When lead dibromide (R-3m) is calculated with PET-OMat-S (machine-learned potential) (remark: doubtful: it includes the strain energy of another functional's geometry), the formation energy from the elements is -1.07 eV/atom. Experimentally, PbBr2 (PbCl2 type, Pnma) has a formation enthalpy of -66.2 kcal/mol, or -0.957 eV/atom (298 K).

We ran DFT (PBEsol) on the (10-10) face of wurtzite beryllia (film 11.7 angstroms in thickness) and found that its calculated minimum vertical band gap is 5.855 eV. In the lab, bulk BeO (wurtzite, P63mc) shows a band gap of 10.6 eV.